Calculated properties

We ran MEAM (force field) on MnCo$_{2}$Ni$_{8}$ in C2/m, No. 12 (remark: without LO-TO splitting) and found that its top zone-centre optical mode is 310 cm^-1.
When a nanosheet of PbFI (+2% uniaxial strain in its plane, at right angles to a shortest lattice vector) is calculated with SevenNet-0 (machine-learned potential) (remark: without LO-TO splitting), the top zone-centre optical mode is 238 cm^-1.
When Pt2NiAgGa4 in Pm is calculated with DFT-PBEsol (remark: without LO-TO splitting), the top zone-centre optical mode is 223 cm^-1.
We ran PET-MAD-S 1.6 (machine-learned potential) on CdSnBi$_{2}$ in Fm$\bar{3}$m, No. 225 (remark: without LO-TO splitting) and found that its top zone-centre optical mode is 76 cm^-1.
When MoPt$_{3}$NiSi$_{7}$ in Pmm2, No. 25 is calculated with PET-OMat-S (machine-learned potential) (remark: without LO-TO splitting), the top zone-centre optical mode is 372 cm^-1.
When MnCo$_{2}$Ni$_{9}$ in P4/mmm, No. 123 is calculated with DFT-PBEsol (remark: without LO-TO splitting), the top zone-centre optical mode is 293 cm^-1.
When Mn$_{4}$CoIr$_{7}$Al$_{4}$ in P$\bar{4}$3m, No. 215 is calculated with SevenNet-0 (machine-learned potential) (remark: without LO-TO splitting), the top zone-centre optical mode is 298 cm^-1.
When C$_{28}$H$_{26}$N$_{4}$S$_{4}$ in P$\bar{1}$, No. 2 (at 3 GPa) is calculated with r2SCAN+D3(BJ) (remark: without LO-TO splitting), the top zone-centre optical mode is 3143 cm^-1.
When Ca$_{3}$NbAu$_{4}$ in P4/mmm, No. 123 is calculated with DFT-PBEsol (remark: without LO-TO splitting), the top zone-centre optical mode is 203 cm^-1.
When β-USi2 in P6/mmm is calculated with PET-OMat-S (machine-learned potential) (remark: without LO-TO splitting), the top zone-centre optical mode is 456 cm^-1.
When MgPb$_{4}$Se$_{5}$ in R$\bar{3}$m, No. 166 is calculated with GFN1-xTB (tight binding) (remark: without LO-TO splitting), the top zone-centre optical mode is 208 cm^-1.
When a nanosheet of SnZrS$_{2}$Se$_{2}$ is calculated with PET-OMat-S (machine-learned potential) (remark: without LO-TO splitting), the top zone-centre optical mode is 311 cm^-1.
We ran DFT-PBEsol on Re$_{3}$P in I$\bar{4}$, No. 82 (remark: without LO-TO splitting) and found that its top zone-centre optical mode is 426 cm^-1.
We ran DFT-HSE06 on Pd$_{2}$In$_{3}$Bi in Fmm2, No. 42 (remark: without LO-TO splitting) and found that its top zone-centre optical mode is 182 cm^-1.
When InAl$_{4}$P$_{2}$As$_{3}$ in I$\bar{4}$m2, No. 119 is calculated with DFT-HSE06 (remark: without LO-TO splitting), the top zone-centre optical mode is 448 cm^-1.
When W$_{3}$RuN$_{4}$ in Fmm2, No. 42 is calculated with SevenNet-l3i5 (machine-learned potential) (remark: without LO-TO splitting), the top zone-centre optical mode is 623 cm^-1.
We ran PET-OMat-S (machine-learned potential) on YScTl$_{2}$Se$_{4}$ in P2/m, No. 10 (remark: without LO-TO splitting) and found that its top zone-centre optical mode is 221 cm^-1.
When V2TiZr2N5 in R3m is calculated with MACE-MPA-0 (machine-learned potential) (remark: without LO-TO splitting), the top zone-centre optical mode is 497 cm^-1.
When FeCo$_{6}$Sb in P4/mmm, No. 123 is calculated with PET-OMat-S (machine-learned potential) (remark: without LO-TO splitting), the top zone-centre optical mode is 272 cm^-1.
When Ba3NaTa4Ir4 in I4mm is calculated with PET-MAD-S 1.6 (machine-learned potential) (remark: without LO-TO splitting), the top zone-centre optical mode is 220 cm^-1.
We ran PET-OMat-S (machine-learned potential) on Rh3Co in P63/mmc (remark: without LO-TO splitting) and found that its top zone-centre optical mode is 244 cm^-1.
We ran DFT-PBEsol on Mg$_{3}$SSe$_{2}$ in P3m1, No. 156 (remark: without LO-TO splitting) and found that its top zone-centre optical mode is 374 cm^-1.
Measurements on MgS (Fm-3m) find a highest zone-centre phonon of 240 cm⁻¹ (infrared spectroscopy). When MgS in P63mc (started as P63mc) is calculated with DFT-r2SCAN (remark: doubtful: two programs disagree under PBEsol; without LO-TO splitting), the top zone-centre optical mode is 402 cm^-1.
When Na$_{2}$PtO$_{3}$ in C2/m, No. 12 is calculated with MACE-MPA-0 (machine-learned potential) (remark: without LO-TO splitting), the top zone-centre optical mode is 529 cm^-1.
When Au$_{3}$AgIn$_{3}$Bi$_{2}$ in C222$_{1}$, No. 20 is calculated with SevenNet-0 (machine-learned potential) (remark: without LO-TO splitting), the top zone-centre optical mode is 124 cm^-1.
When HfZr$_{2}$VTe$_{8}$ in P2/m, No. 10 is calculated with rVV10 (remark: without LO-TO splitting), the top zone-centre optical mode is 214 cm^-1.
When MgCdHg$_{2}$Se$_{4}$ in R3m, No. 160 is calculated with PET-MAD-S 1.6+D3(BJ) (machine-learned potential) (remark: without LO-TO splitting), the top zone-centre optical mode is 304 cm^-1.
We ran PET-OMat-S (machine-learned potential) on Ti$_{2}$Au$_{2}$AlGa in P$\bar{4}$m2, No. 115 (remark: without LO-TO splitting) and found that its top zone-centre optical mode is 303 cm^-1.
When cadmium metaborate in Cccm, No. 66 is calculated with MACE-MPA-0 (machine-learned potential) (remark: without LO-TO splitting), the top zone-centre optical mode is 1113 cm^-1.
When MnSnCl$_{6}$ in P312, No. 149 is calculated with DFT-PBEsol (remark: not the ground state; without LO-TO splitting), the top zone-centre optical mode is 274 cm^-1.
When Zr3TaIn2C2 in P3m1 is calculated with SevenNet-l3i5 (machine-learned potential) (remark: without LO-TO splitting), the top zone-centre optical mode is 533 cm^-1.
We ran DFT-r2SCAN on KInSe in Cmcm, No. 63 (remark: without LO-TO splitting) and found that its top zone-centre optical mode is 191 cm^-1.